First-principles data

With DFT-r2SCAN, we obtain for AgAlTe2 (Fdd2) a volume of 30.7 Å³/atom. As measured, AgAlTe2 (I-42d) has a volume of 29.31 Å³/atom (diffraction).

Calculations on a Mn-on-Si substitution (next to 4 Si) in C<sub>3</sub>Si<sub>5</sub> (P-43m) (on 1 of 20 sublattice sites) with LAK (remark: doubtful: it includes the strain energy of another functional's geometry) yield a substitution energy E<sub>sub</sub> of 2.95 eV.

With DFT-PBE, we obtain for a Pb-on-In substitution in a sheet of InTe (dopant: Pb, 5.56%) a theoretical width of the largest electronic gap close to E<sub>F</sub> of 0.827 eV and a theoretical occupied-unoccupied gap of 0.000 eV.

With MS2, we obtain for the zinc-blende CdSe(110) surface (F-43m) (4.4 Å slab) (remark: doubtful: it includes the strain energy of another functional's geometry) a surface energy per unit area of 0.28 J/m².

Calculations on C<sub>7</sub>Si (P-43m) with DFT-PBE yield a density of 3.371 g/cm^3, an average distance from each atom to its closest neighbor of 1.633 Å, an a-axis length of 3.809 Å, an average distance from Si to its 4 nearest neighbors of 1.763 Å and an average distance from C to its 4 nearest neighbors of 1.636 Å.

With PET-OMat-S (machine-learned potential), we obtain for Al<sub>3</sub>IrNiRh (P4mm) a bulk modulus of 190 GPa.

With DFT-r2SCAN, we obtain for the NZr<sub>2</sub>(100) surface (P4<sub>2</sub>/mnm) (10.7 Å slab) a work function φ of 3.38 eV.

Calculations on CaAl2SnO6 (R-3) with DFT-PBEsol yield a volume of 12.4 Å³/atom.

Calculations on Al<sub>3</sub>Ir (Pm-3m) with DFT-PBE (remark: doubtful: it includes the strain energy of another functional's geometry) yield a formation energy of -0.47 eV atom⁻¹.

Calculations on the ordered InP<sub>0.5</sub>As<sub>0.5</sub>(11-20) surface (R3m) (6.3 Å slab) with DFT (LDA) yield an ionisation energy of 5.16 eV.

Calculations on MgO<sub>3</sub>Si (R3c) with DFT-PBEsol yield a theoretical direct band gap of 4.773 eV. Measurements on MgO3Si (enstatite, Pbca) find a band gap of 8.8 eV (300 K, normal-incidence specular reflectance).

With DFT-PBE, we obtain for ordered Cd<sub>0.5</sub>Zn<sub>0.5</sub>GeO<sub>3</sub> (R3) a volume of 11.8 Å³/atom.

Calculations on Ca<sub>3</sub>La (Pm-3m) with r2SCAN+D3(BJ) (remark: doubtful: it includes the strain energy of another functional's geometry) yield a formation energy of 0.11 eV atom⁻¹.

With DFT-PBE, we obtain for the As<sub>2</sub>Mo(100) surface (C2/m) (7.9 Å slab) a N(E) within ~0.2 eV of E<sub>F</sub> of 0.642 states/eV per atom.

Calculations on a B-on-Si substitution (site 2 of 3) in ordered Sn<sub>0.25</sub>Si<sub>0.25</sub>Ge<sub>0.5</sub> (P3m1) (on 1 of 9 sublattice sites) with DFT-PBE yield a theoretical occupied-unoccupied gap of 0.000 eV.

With r2SCAN+rVV10, we obtain for the CoCu<sub>5</sub>Pt(010) surface (Cm) (5.2 Å slab) a theoretical band gap E<sub>g</sub> of 0.00 eV.

With PBE+D3(BJ), we obtain for an isolated sheet of SSeZr (P3m1) (layer number N = 1) an energy of cleavage of 0.43 J/m².

With DFT-r2SCAN, we obtain for Cl substituting for S (next to 3 Cd and 1 Zn) in MgCd2ZnS4 (Pm) (6.25% Cl) an a-axis length of 6.695 Å, a lattice parameter b of 4.037 Å, a lattice constant c of 6.992 Å, an avg. dopant–NN distance (4 neighbors) of 2.680 Å and a ΔV<sub>atom</sub>/V<sub>atom</sub> of 1.782 %.

Calculations on a neutral Sb vacancy defect in alpha-Mg<sub>3</sub>Sb<sub>2</sub> (45 atoms per supercell) with DFT-r2SCAN yield a mean radial displacement of the defect's first coordination shell (positive outward) of -0.066 Å and a largest atomic shift in the host crystal of 0.377 Å.

With DFT-PBEsol, we obtain for the BaGa<sub>4</sub>Sn(11-20) surface (P3m1) (9.5 Å slab) a N(E) within ~0.2 eV of E<sub>F</sub> of 0.427 states/eV per atom.

With PBE+D3(BJ), we obtain for a Bi-on-Se substitution (site 1 of 4) in SSeW (P3m1) (on 1 of 12 sublattice sites) a substitution energy E<sub>sub</sub> of 2.43 eV.

Calculations on the KNi<sub>2</sub>Se<sub>2</sub>(100) surface (I4/mmm) (3.9 Å slab) with DFT-r2SCAN yield an average distance from each atom to its closest neighbor of 2.454 Å, a distance between the top and bottom atomic planes of the slab of 3.004 Å and a shortest interatomic contact of 2.236 Å.

With DFT-PBE, we obtain for an isolated sheet of S<sub>2</sub>Sn a conduction band minimum below the vacuum level of 5.24 eV.

With rSCAN, we obtain for spinel Co<sub>2</sub>FeO<sub>4</sub> a N(E) within ~0.4 eV of E<sub>F</sub> of 1.110 states/eV per atom, a spin polarisation near the Fermi level of -9.29 % and a maximum site-projected spin moment of 3.890 μ_B.